[GW (G₀W₀@PBE)] ordered Sn0.5Si0.5O2 in Cmmm, orthorhombic: computed minimum direct energy gap = 3.779 eV
[DFT (PBEsol)] ordered Ga0.75Al0.25N in P-43m, cubic, -0.5% strain applied along the [111] axis: computed minimum direct energy gap = 2.310 eV [experiment: Ga0.75Al0.25N (alloy, P63mc): band gap = 3.95 eV (film, 106 nm, 300 K, spectroscopic ellipsometry)]
[AM05] ordered Mg0.5Zn0.5O in P3m1, trigonal, at a pressure of 5 GPa: computed minimum direct energy gap = 1.867 eV [experiment: Mg0.5Zn0.5O (alloy, P63mc): band gap = 4.5 eV (film)]
[SCAN] ordered In0.5Al0.5Sb in P-4m2, tetragonal: computed minimum direct energy gap = 0.684 eV
[DFT (PBEsol)] AgLuS2 in R-3m, on the lattice of KLuS2: computed minimum direct energy gap = 1.448 eV
[DFT (PBE)] sodium tantalum oxide (NaTaO3) in R-3, rhombohedral: computed minimum direct energy gap = 4.772 eV [experiment: NaTaO3 (orthorhombic, Pnma): band gap = 4.1 eV (direct)]
[DFT (PBE)] zinc-blende ZnS in F-43m, cubic, (111) plane strained biaxially by +1%: computed minimum direct energy gap = 2.029 eV [experiment: unstrained ZnS (zincblende, F-43m): band gap = 3.68 eV (300 K)]
[rev-vdW-DF2] WMoSe2Te2 in P-6m2, hexagonal, (0001) plane strained biaxially by -0.5%: computed minimum direct energy gap = 0.856 eV
[HSE06@PBE] bismuth tantalum oxide (BiTaO4) in Cmc21, orthorhombic: computed minimum direct energy gap = 4.675 eV [experiment: BiTaO4 (P-1): band gap = 2.77 eV (powder, UV-visible diffuse reflectance)]
[HSE06 hybrid DFT] Cs2LiGaCl6 in R-3m: computed minimum direct energy gap = 4.614 eV
[GW (G₀W₀@PBE)] gallium nitride (GaN) in P63/mmc, hexagonal: computed minimum direct energy gap = 2.110 eV [experiment: GaN (2H, P63mc): band gap = 3.44 eV (direct)]
[revPBE] ZnSc2O4 spinel: computed minimum direct energy gap = 3.167 eV